BaCaSn2O6 (P4/mmm, #123); DFT-PBE (remark: doubtful); harmonic average of the effective mass of holes over crystal directions 1.073 m_0
cubic gallium antimonide; PBE+D3 (remark: without LO-TO splitting); highest phonon wavenumber at q = 0 (without LO–TO splitting) 216 cm^-1; vs expt.: highest zone-centre phonon 226 cm⁻¹ (by Raman scattering, on a bulk sample)
Hf3Si3N8 (C2, #5), at 20 GPa; DFT (r2SCAN); maximum first-shell bond length around nitrogen 1.807 Å; (V − V0)/V0 -9.081 %
HfZrTiN3 (Imm2, #44), -1.6% uniaxial strain along [100]; DFT-PBEsol; density of electronic states g(E) within roughly 0.2 eV on either side of the Fermi level 0.382 states/eV per atom; E_strain 3.458 meV per atom; σ_uniaxial (tensile > 0) -6.368 GPa
ZrCo6Ge3Si3 (P-6m2, #187); MACE-MPA-0 (machine-learned potential); formation enthalpy -0.48 eV/atom
Rb5LiSe3 (P-62m, #189), at 2 GPa; DFT (LDA); V/N 31.3 A^3/atom
Na2NiO2 (Immm), +3% uniaxial strain along [100]; PET-MAD-S 1.6 (machine-learned potential); lowest q = 0 optical phonon frequency ν_opt (minus sign if imaginary) 148.2 cm^-1
phenacite-type germanium nitride; DFT-PBE; formation enthalpy -0.03 eV/atom; vs expt.: Ge3N4 (phase not stated): formation enthalpy -65.3 kJ/mol, or -0.0967 eV/atom (298 K)
CdHgSTe (P3m1), -1% biaxial strain in the (0001) plane; PW91; V/N 31.1 A^3/atom
W2Mo2Se3Te5 (Pm, #6); r²SCAN+rVV10; density of electronic states g(E) within roughly 0.4 eV on either side of the Fermi level 0.250 states/eV per atom
Sr2PbZrO6 (Fm-3m, #225), at 5 GPa; DFT-PBEsol; CBM effective mass 0.38 m_0
Sc3Ti2N3O4 (I-4m2), at 8 GPa; DFT-PBEsol; lattice parameter a 3.710 Å; c lattice constant 18.73 Å; density 4.337 g/cm3; average nearest-neighbor distance 1.950 Å; first-shell ⟨d⟩ at the Sc site 2.555 Å